Calculated properties

At the DFT-PBEsol level, intermetallic TaMn2In in P4/mmm (ferromagnetic order) shows a cell parameter a of 3.145 Å, a unit-cell edge length c of 5.988 Å, a ρ of 11.38 g/cc and a mean NN distance of 2.644 Å.

According to DFT-r2SCAN, the magnesium nickel silicide Mg2Ni2Si3 in C2/m has a cell parameter a of 9.181 Å, a b of 3.770 Å, a unit-cell edge length c of 6.288 Å, a ρ of 4.279 g/cc, a mean NN distance of 2.375 Å and a ∠(a, c) of the conventional cell of 116.8 degrees.

At the DFT-HSE06 level, the copper gallium aluminum sulfide Cu2GaAlS4 in I-4 (uniaxially strained by +1.5% along [110]) shows a cell parameter a of 5.394 Å, a unit-cell edge length c of 10.41 Å, a ρ of 3.859 g/cc, a mean NN distance of 2.286 Å, a minimum first-shell distance around S of 2.264 Å and a distance from S to its farthest first-shell neighbor of 2.344 Å.

At the DFT-r2SCAN level, NiAgCu2 in P2/m shows a cell parameter a of 4.471 Å, a b of 2.667 Å, a unit-cell edge length c of 4.494 Å, a ρ of 9.601 g/cc, a mean NN distance of 2.603 Å and a ∠(a, c) of the conventional cell of 108.6 degrees.

According to DFT-r2SCAN, La4SbSe2S in Fmmm has a cell parameter a of 8.748 Å, a b of 12.37 Å, a unit-cell edge length c of 17.43 Å, a ρ of 6.109 g/cc and a mean NN distance of 3.049 Å.

According to DFT-HSE06, Li2PbGeS3Se in Cm (50% unlike-species pairs, Cm ordering) has a cell parameter a of 8.034 Å, a b of 9.229 Å, a unit-cell edge length c of 6.127 Å, a ρ of 4.482 g/cc and a mean NN distance of 2.369 Å.

According to DFT-PBEsol, the indium aluminum gallium selenide In2AlGaSe4 in P1 (-0.8% (010) biaxial strain) has a cell parameter a of 6.118 Å, a b of 6.282 Å, a unit-cell edge length c of 6.788 Å, a ρ of 5.222 g/cc, a mean NN distance of 2.563 Å and a minimum first-shell distance around Al of 2.404 Å.

At the DFT-HSE06 level, Zn6STe5 in P3m1 shows a cell parameter a of 4.259 Å, a unit-cell edge length c of 20.95 Å, a ρ of 5.359 g/cc, a mean NN distance of 2.577 Å, a minimum first-shell distance around Zn of 2.349 Å and a distance from Zn to its farthest first-shell neighbor of 2.664 Å.

At the DFT-PBEsol level, WIr8 in I4/mmm shows a cell parameter a of 8.157 Å, a unit-cell edge length c of 3.839 Å, a ρ of 22.39 g/cc and a mean NN distance of 2.684 Å.

According to DFT-r2SCAN, the rubidium lithium cadmium fluoride Rb2LiCdF6 in Fm-3m has a cell parameter a of 8.395 Å, a ρ of 4.538 g/cc, a mean NN distance of 2.241 Å, a minimum first-shell distance around Rb of 2.969 Å and a distance from Rb to its farthest first-shell neighbor of 2.969 Å.

At the DFT-PBEsol level, intermetallic Co4CuAl5 in P4/mmm shows a cell parameter a of 2.820 Å, a unit-cell edge length c of 14.53 Å, a ρ of 6.237 g/cc and a mean NN distance of 2.454 Å.

According to DFT-HSE06, palmierite-type Ba3Nb2O8 (under 1.5 GPa) has a cell parameter a of 6.033 Å, a unit-cell edge length c of 21.15 Å, a ρ of 5.423 g/cc, a mean NN distance of 2.014 Å, a minimum first-shell distance around Nb of 1.822 Å and a distance from Nb to its farthest first-shell neighbor of 1.840 Å. When Ba3Nb2O8 (R-3m) at ambient pressure is measured, a = 6.048, c = 21.289 Å (diffraction).

At the DFT-r2SCAN level, intermetallic CaAu2Sn7 in I4/mmm (uniaxially strained by +2.25% along [001]) shows a cell parameter a of 4.665 Å, a unit-cell edge length c of 24.28 Å, a ρ of 7.953 g/cc, a mean NN distance of 2.999 Å, a minimum first-shell distance around Sn of 2.902 Å and a distance from Sn to its farthest first-shell neighbor of 3.451 Å.

According to DFT-HSE06, AcLaTl2Te3Se in C2/m has a cell parameter a of 16.20 Å, a b of 9.344 Å, a unit-cell edge length c of 9.754 Å, a ρ of 6.711 g/cc, a mean NN distance of 3.230 Å and a ∠(a, c) of the conventional cell of 124.0 degrees.

According to HSE06+D3, carbon disulfide (CS2) in Cmce (under 2 GPa) has a cell parameter a of 5.961 Å, a b of 5.188 Å, a unit-cell edge length c of 8.881 Å, a ρ of 1.841 g/cc, a mean NN distance of 1.540 Å and a minimum first-shell distance around S of 1.540 Å. Experiment gives CS2 (Cmce) a = 6.344, b = 5.524, c = 8.997 Å (single crystal, 143 K, single-crystal X-ray diffraction, on the paper's own axes). Experiment gives CS2 (Cmce) at ambient pressure a density of 1.554 g/cm³.

At the DFT-r2SCAN level, the titanium tantalum niobium oxide Ti2TaNbO8 in Pnc2 (under 12 GPa) shows a cell parameter a of 4.863 Å, a b of 4.478 Å, a unit-cell edge length c of 11.59 Å, a ρ of 6.548 g/cc, a mean NN distance of 1.953 Å and an average distance from the Ti site to its 6 nearest neighbors of 1.982 Å.

At the DFT-HSE06 level, scheelite-type CaMoO4 in I41/a (at 4 GPa) shows a cell parameter a of 5.177 Å, a unit-cell edge length c of 11.25 Å, a ρ of 4.407 g/cc, a mean NN distance of 1.871 Å, a minimum first-shell distance around O of 1.762 Å and a distance from O to its farthest first-shell neighbor of 1.762 Å. In experiments on CaMoO4 (powellite, I41/a) at ambient pressure, the density is 4.34 g/cm³ (average specific gravity of natural samples). In experiments on CaMoO4 (scheelite, I41/a) at ambient pressure, a = 5.226, c = 11.43 Å (298 K, X-ray diffraction).

At the DFT-r2SCAN level, the barium silver nitride BaAgN in C2/c shows a cell parameter a of 15.28 Å, a b of 5.825 Å, a unit-cell edge length c of 9.504 Å, a ρ of 6.300 g/cc, a mean NN distance of 2.323 Å and a ∠(a, c) of the conventional cell of 104.3 degrees.

According to DFT-r2SCAN, PtMoO4 in P2/c has a cell parameter a of 4.606 Å, a b of 5.757 Å, a unit-cell edge length c of 5.073 Å, a ρ of 8.767 g/cc and a mean NN distance of 1.937 Å.

At the r2SCAN+rVV10 level, InAl3STe5 in Cm (under 4.5 GPa) shows a cell parameter a of 19.24 Å, a b of 4.019 Å, a unit-cell edge length c of 6.915 Å, a ρ of 5.429 g/cc, a mean NN distance of 2.525 Å and a minimum first-shell distance around In of 2.765 Å.

At the DFT-HSE06 level, sodium hexafluoroiridate(IV) (Na2IrF6) in P-31m (+0.5% (0001) biaxial strain) shows a cell parameter a of 5.506 Å, a unit-cell edge length c of 4.667 Å, a ρ of 4.772 g/cc, a mean NN distance of 2.024 Å, a minimum first-shell distance around F of 1.939 Å and a distance from F to its farthest first-shell neighbor of 1.939 Å.

At the DFT-HSE06 level, In5AlAs2P4 in P1 (-0.5% biaxial strain in the (010) plane) shows a cell parameter a of 7.159 Å, a b of 7.194 Å, a unit-cell edge length c of 7.954 Å, a ρ of 4.764 g/cc, a mean NN distance of 2.484 Å and a minimum first-shell distance around As of 2.469 Å.

According to DFT-HSE06, the potassium tungsten oxide K4WO5 in I4 has a cell parameter a of 8.053 Å, a unit-cell edge length c of 5.579 Å, a ρ of 3.858 g/cc, a mean NN distance of 2.157 Å, a minimum first-shell distance around W of 1.790 Å and a distance from W to its farthest first-shell neighbor of 1.889 Å.

At the HSE06+D3 level, C8H2F4S4 in C2/m (under 4.5 GPa) shows a cell parameter a of 9.353 Å, a b of 9.129 Å, a unit-cell edge length c of 5.667 Å, a ρ of 2.078 g/cc, a mean NN distance of 1.386 Å and an average S-site bond length (first coordination sphere) of 1.477 Å.

At the DFT-r2SCAN level, BaSrAu2Sn in C2 (Imm2 order with 100% unlike pairs) shows a cell parameter a of 8.029 Å, a b of 9.397 Å, a unit-cell edge length c of 4.779 Å, a ρ of 8.454 g/cc and a mean NN distance of 3.060 Å.

According to DFT-r2SCAN, Hf3Co6B3Si2Ge in Fmm2 has a cell parameter a of 5.079 Å, a b of 15.24 Å, a unit-cell edge length c of 9.040 Å, a ρ of 9.968 g/cc, a mean NN distance of 2.207 Å and a minimum first-shell distance around Hf of 2.693 Å.

According to DFT-r2SCAN, the hafnium zirconium sulfide HfZrS3 in C2/m (uniaxially strained by +1.6% along [100]) has a cell parameter a of 6.357 Å, a b of 10.78 Å, a unit-cell edge length c of 6.285 Å, a ρ of 5.996 g/cc, a mean NN distance of 2.526 Å and a minimum first-shell distance around Zr of 2.564 Å.

At the DFT-PBEsol level, CoNi5 in C2/m (+1% biaxial strain in the (001) plane) shows a cell parameter a of 4.283 Å, a b of 7.412 Å, a unit-cell edge length c of 4.224 Å, a ρ of 9.278 g/cc, a mean NN distance of 2.444 Å and a minimum first-shell distance around Ni of 2.443 Å.

According to DFT-r2SCAN, the barium copper telluride BaCuTe2 in P4/nmm (+1% (001) biaxial strain) has a cell parameter a of 4.958 Å, a unit-cell edge length c of 10.25 Å, a ρ of 6.012 g/cc, a mean NN distance of 2.836 Å, a minimum first-shell distance around Cu of 2.552 Å and a distance from Cu to its farthest first-shell neighbor of 2.725 Å.

At the r2SCAN+rVV10 level, the tin rhenium selenide SnReSe4 in P2/m shows a cell parameter a of 5.684 Å, a b of 3.701 Å, a unit-cell edge length c of 6.743 Å, a ρ of 7.270 g/cc, a mean NN distance of 2.562 Å and a ∠(a, c) of the conventional cell of 91.36 degrees.

According to DFT-r2SCAN, the cobalt platinum palladium silicide CoPtPdSi3 in P4mm (under 10 GPa) has a cell parameter a of 2.847 Å, a unit-cell edge length c of 9.102 Å, a ρ of 10.01 g/cc, a mean NN distance of 2.482 Å, a minimum first-shell distance around Co of 2.367 Å and a distance from Co to its farthest first-shell neighbor of 2.378 Å.

According to DFT-PBEsol, intermetallic Co4PtPd2Ni3 in P4mm (under 20 GPa) has a cell parameter a of 2.527 Å, a unit-cell edge length c of 17.28 Å, a ρ of 12.34 g/cc, a mean NN distance of 2.425 Å, a minimum first-shell distance around Pt of 2.527 Å and a distance from Pt to its farthest first-shell neighbor of 2.749 Å.